Crystal, Space group, lab value, Functional, Remark, ΔHf [eV/atom]
Pd2BaP4, "I4/mmm, No. 139", -, WC, -, -0.72
InLiHf2, "P4/mmm, No. 123", -, rSCAN, -, 0.08
PdYAs, "F-43m, No. 216", -, TPSS, -, -1.07
SnAg3, "P6_3/mmc, No. 194", SnAg3 (Pmmn): formation enthalpy = -16.8 kJ/mol (298 K), HSE06, doubtful: it includes the strain energy of another functional's geometry, -0.02
TiNb2TaC4, "P3m1, No. 156", -, PBEsol, -, -0.20
Li4Br2IClF4, "Amm2, No. 38", -, HSE06, doubtful: it includes the strain energy of another functional's geometry, -1.88
Rb4I3BrF4, "Amm2, No. 38", -, PBEsol, -, -1.88
MoTiS4, "R3m, No. 160", -, LDA, doubtful: it includes the strain energy of another functional's geometry, -1.19
AlGa3Ir4, "P4/mmm, No. 123", -, r2SCAN, -, -0.58
Al3NiRh2, "P4/mmm, No. 123", -, r2SCAN+rVV10, -, -0.98
Bi4Se4I3Cl, "Cm, No. 8", -, rVV10, -, -0.63
Au2Pd3V, "Cmmm, No. 65", -, SevenNet-l3i5 (machine-learned potential), not the ground state, -0.16
Ni8Nb, "I4/mmm, No. 139", -, PBEsol, -, -0.15
LiMgRhH6, F-43m, -, MACE-MPA-0 (machine-learned potential), -, -0.42
V2NbC2, "R-3m, No. 166", -, SG4, -, -0.57
MgCd2O3, Cc, -, SCAN+rVV10, doubtful: it includes the strain energy of another functional's geometry, -1.78
PdSr3Ba, "Pm-3m, No. 221", -, LDA, -, -0.26
WCd3N4, "I-42m, No. 121", -, r2SCAN, -, -0.10
BiCu2Sn4, R-3m, -, SevenNet-0 (machine-learned potential), -, 0.03
Ca4O4BrCl3, "Cm, No. 8", -, MACE-MPA-0+D3(BJ) (machine-learned potential), -, -2.43
Pt2TeS3, P-3m1, -, rVV10, -, -0.41
Mg2C3, "C2/m, No. 12", Mg2C3 (Pnnm): formation enthalpy = 0.1648 eV/atom (quoted from the NIST-JANAF tables), optPBE-vdW, -, 0.03
Ba2LuPO6, Fm-3m, -, r2SCAN, -, -3.02
MgRbP3O6, "R3, No. 146", -, r2SCAN, -, -2.07
Ti3SO5, P31m, -, RPA@r2SCAN, -, -2.74
Hf2PtS3Se3, P3m1, -, vdW-DF3-opt2, -, -1.13
CdMg2O3, "C2/c, No. 15", -, HSE06, doubtful: it includes the strain energy of another functional's geometry, -2.13
MoV2, "P-3m1, No. 164", -, HSE06, doubtful: it includes the strain energy of another functional's geometry, -0.11
post-perovskite PtCaO3, -, -, LDA, doubtful: it includes the strain energy of another functional's geometry, -1.97
CaBi2HfO6, R3, -, HSE06, -, -2.24
VZr2HfN4, "Pmmm, No. 47", -, r2SCAN, -, -1.80
ZnYAgCa, "P4mm, No. 99", -, HSE06, doubtful: it includes the strain energy of another functional's geometry, -0.29